{"compound": "HfNiGe", "space_group": "P4/nmm", "method": "MACE-MPA-0 (machine-learned potential)", "volume [Å³/atom]": 15.8}
{"compound": "Pb2HfRuO6", "space_group": "I4/m", "method": "MACE-MPA-0 (machine-learned potential)", "volume [Å³/atom]": 13.5}
{"compound": "LiAlFe4Se8", "space_group": "F-43m", "method": "PBEsol", "density of states within about 0.4 eV of the Fermi level [states/eV per atom]": 0.793, "spin polarisation near the Fermi level [%]": -62.47, "largest spin moment on one atom [μB]": 0.941}
{"compound": "NaZn2", "space_group": "P6/mmm", "method": "r2SCAN", "volume [Å³/atom]": 18.5}
{"compound": "Cu2InGaO4", "space_group": "P-3m1", "system": "(10-10)-plane biaxial strain: +2.4%", "method": "PBE+D3(BJ)", "remark": "without LO-TO splitting", "highest zone-center phonon frequency [cm-1]": 657}
{"compound": "GeSb2Se2Te2", "space_group": "R-3m", "system": "(0001)-plane biaxial strain: -1.5%", "method": "PBEsol", "volume [Å³/atom]": 26.0}
{"compound": "CdAl2SnO6", "space_group": "P-6m2", "method": "LDA", "formation energy [eV/atom]": -1.81}
{"compound": "PbZnSSe", "space_group": "P3m1", "system": "[0001] axis strained uniaxially by +1.5%", "method": "rev-vdW-DF2", "mean transverse strain [%]": -0.045}
{"compound": "Ga2B2N3As", "space_group": "Pmm2", "system": "at 8 gigapascals", "method": "PBE", "hole mass (harmonic mean over directions) [m_e]": 1.089}
{"compound": "Li3P", "space_group": "P6/mmm", "method": "PET-OMAD-S+D3(BJ) (machine-learned potential)", "elastic constant C44 [GPa]": 2.56, "Poisson's ratio (Hill average)": 0.285}
{"compound": "InGa3Se2S2", "space_group": "P3m1", "system": "+2% uniaxial strain along [11-20]", "method": "LDA", "mean electron effective mass [m_e]": 0.11}
{"compound": "ZnSiN2", "space_group": "R3m", "system": "-3% (0001) biaxial strain, out-of-plane dimension fixed", "method": "PBE", "remark": "doubtful", "mean electronic relative permittivity": 5.772}
{"compound": "VNb3S4Se4", "space_group": "P3m1", "method": "PBE+D3(BJ)", "net magnetic moment [μB/atom]": 0.08}
{"compound": "Al2InGaO6", "space_group": "R3", "system": "[11-20] axis strained uniaxially by +1.6%", "method": "PBEsol", "calculated smallest direct gap [eV]": 2.999}
{"compound": "LiF", "system": "(001)-plane biaxial strain: +0.5%", "method": "PBE", "calculated band gap [eV]": 8.85, "experiment": "unstrained LiF (Fm-3m): band gap = 13.6 eV (direct)"}
{"compound": "Zr5SiN8", "space_group": "R-3m", "method": "PET-MAD-S 1.6 (machine-learned potential)", "bulk modulus [GPa]": 208}
{"compound": "Pb4C3Ge", "space_group": "Amm2", "system": "(010)-plane biaxial strain: -3%", "method": "r2SCAN", "lattice constant a [Å]": 3.757, "lattice constant b [Å]": 8.188, "lattice constant c [Å]": 11.01, "density [g/cm³]": 9.193, "mean distance to the nearest neighbour [Å]": 2.343, "shortest distance from C to its first shell of neighbours [Å]": 2.285}
{"compound": "Mn5O8", "space_group": "C2/m", "method": "TPSS", "calculated band gap [eV]": 0.00}
{"compound": "V3Pb", "space_group": "P6_3/mmc", "method": "PBEsol", "density of states within about 0.2 eV of the Fermi level [states/eV per atom]": 1.345}
{"compound": "WN", "space_group": "P6_3mc", "system": "(0001)-plane biaxial strain: -1.2%", "method": "PBEsol", "remark": "without LO-TO splitting", "highest zone-center phonon frequency [cm-1]": 737}
{"compound": "Mo5Al3", "space_group": "I4/mcm", "method": "r2SCAN", "volume [Å³/atom]": 15.3}
{"compound": "ScBiMn2O6", "space_group": "R3", "method": "SevenNet-l3i5 (machine-learned potential)", "shear modulus (Hill average) [GPa]": 44.64, "Young's modulus (Hill average) [GPa]": 118.8, "elastic constant C11 [GPa]": 198.9, "elastic constant C12 [GPa]": 111.4, "elastic constant C13 [GPa]": 78.79, "elastic constant C33 [GPa]": 146.1}
{"compound": "TlI", "system": "two-dimensional (2D) nanosheet, +3% in-plane biaxial strain", "method": "r²SCAN+rVV10", "mean distance to the nearest neighbour [Å]": 3.248, "height between the outermost atoms [Å]": 3.393, "shortest distance from Tl to its first shell of neighbours [Å]": 3.248, "longest distance from Tl to its first shell of neighbours [Å]": 3.578}
{"compound": "Zn2STe", "space_group": "P-4m2", "system": "-1.5% biaxial strain in the (110) plane", "method": "Stillinger-Weber (force field)", "volume [Å³/atom]": 23.9}
{"compound": "MgZn3O4", "space_group": "Pmm2", "system": "+1.5% (001) biaxial strain, out-of-plane dimension fixed", "method": "HSE06@PBE", "calculated band gap [eV]": 2.81, "experiment": "Mg0.25Zn0.75O (alloy, wurtzite, P63mc): band gap = 3.8 eV (film, 300 K, optical absorption)"}
{"compound": "ScCu2InS4", "space_group": "I-4", "system": "+1.5% (100) biaxial strain, out-of-plane dimension fixed", "method": "PBE", "calculated band gap [eV]": 1.14}
{"compound": "TiTaCoAl", "space_group": "Pmmm", "method": "r2SCAN", "density of states within about 0.2 eV of the Fermi level [states/eV per atom]": 0.993, "mean Fermi velocity [10⁵ m/s]": 3.391}
{"compound": "Cu3PSe4", "space_group": "Pmn21", "method": "PET-OMAD-S (machine-learned potential)", "volume [Å³/atom]": 19.9, "experiment": "volume = 20.45 Å³/atom (diffraction)"}
{"compound": "AgCuCd", "space_group": "Imma", "method": "MACE-MPA-0 (machine-learned potential)", "bulk modulus [GPa]": 77}
{"compound": "Mg3ZnO4", "space_group": "R-3m", "system": "+0.5% uniaxial strain along [0001]", "method": "PBE", "energy relative to the unstrained cell [meV/atom]": 0.201}
{"compound": "Cu4InBi", "space_group": "P-6m2", "system": "at 4 gigapascals", "method": "r2SCAN", "density of states within about 0.2 eV of the Fermi level [states/eV per atom]": 0.296}
{"compound": "GeSi2C2Sn", "space_group": "P3m1", "method": "PBEsol", "formation energy [eV/atom]": 0.43}